MACE-MPA-0 (machine-learned potential) predicts that NaScMn$_4$As$_4$ (C2/m, #12) ((010) biaxial strain, ε = +2%) has an atomic volume of 17 Å3/atom.
rev-vdW-DF2 predicts that h-BN (P6$_3$/mmc, #194) (remark: without LO-TO splitting) has an ω$_{max}$(Γ) of 1346 cm⁻¹. In experiments on it, the highest zone-centre phonon is 1366 cm⁻¹ (hexagonal, AA' stacking, Raman spectroscopy).
DFT (PBE) predicts that CoPd (P3m1, #156) (uniaxially strained by -1.2% along [0001]) has an atomic volume of 13 Å3/atom.
DFT (PBEsol) gives W$_2$CoPt (Pmm2, #25) (at 4 GPa) a density of states N(E) averaged over approximately E$_F$ ± 0.2 eV of 0.554 states/eV per atom and an average Fermi velocity of 4.535 10⁵ m/s.
DFT (PBEsol) predicts that Ti$_3$MoSi$_3$Ge (Pmm2, #25) ((001) biaxial strain, ε = +2.4%) has a density of states N(E) averaged over approximately E$_F$ ± 0.2 eV of 0.612 states/eV per atom, an elastic strain energy of 8.211 meV atom⁻¹ and an average of the two in-plane principal stresses (tension taken as positive) of 4.143 GPa.
PET-OMat-S+D3(BJ) (machine-learned potential) gives Li$_3$VO$_4$ (Pmn2$_1$, #31) (at 3 GPa) an atomic volume of 10 Å3/atom. Experimentally, Li3VO4 (Pmn21) at ambient pressure has a volume of 10.65 Å³/atom (diffraction).
DFT (PBE) gives ZrO2 (P42/nmc) (remark: doubtful) a c-axis lattice parameter of 5.280 angstrom. When it is measured, a = 3.599, c = 5.193 Å (tetragonal, powder, XRD Le Bail refinement).
DFT (PBE) predicts that ordered Ga$_{0.75}$Al$_{0.25}$N (Cm, #8) (remark: doubtful: it includes the strain energy of another functional's geometry) has an E$_{form}$ of -0.7 eV per atom.
DFT (PBE) predicts that TaW (Cmmm, #65) has a density of states N(E) averaged over approximately E$_F$ ± 0.2 eV of 0.766 states/eV per atom and an average Fermi velocity of 6.240 10⁵ m/s.
DFT (PBEsol) gives CrVO$_4$ (Cmmm, #65) (uniaxially strained by -1% along [001]) a magnetization M of 0.5 Bohr magnetons per atom.
HSE06@PBE predicts that Mg2PCl (R3m) (-2.4% biaxial strain in the (0001) plane) has a computed VBM–CBM gap of 1.0 eV.
SevenNet-0 (machine-learned potential) predicts that ordered ZnTe$_{0.75}$Se$_{0.25}$ (Pm$\bar{3}$m, #221) has a Voigt–Reuss–Hill shear modulus of 20.52 GPa, a Young's modulus (Voigt–Reuss–Hill average) of 54.65 GPa, a C$_{11}$ of 88.77 GPa, a C$_{12}$ of 36.77 GPa, a C$_{44}$ of 17.50 GPa and a Poisson's ratio (Hill) of 0.332.
HSEsol gives PbCdSSe (Pmm2, #25) a computed VBM–CBM gap of 1.4 eV.
hybrid DFT (HSE06) gives Ba2RuSnO6 (P4/mmm) (+2% uniaxial strain along [100]) a highest spin moment of any atom of 1.479 Bohr magnetons.
DFT (PBE) gives an atomically thin sheet of SnS$_2$ (uniaxial ε = -0.8% along the shortest lattice translation) a mean distance to the closest neighbouring atom of 2.590 angstrom, a geometric thickness (center to center of the outermost atoms) of 2.966 angstrom, a shortest S–X distance (X in the first shell) of 2.590 angstrom, a maximum distance from S to its first-shell neighbors of 2.604 angstrom and an in-plane transverse strain of 0.241 %.
DFT (PBE) predicts that Zr$_2$Nb$_3$C$_2$N$_3$ (I4mm, #107) ((100)-plane biaxial strain: +3%, cell clamped out of plane) has a mean distance to the closest neighbouring atom of 2.257 angstrom, a shortest C–X distance (X in the first shell) of 2.208 angstrom and a maximum distance from C to its first-shell neighbors of 2.418 angstrom.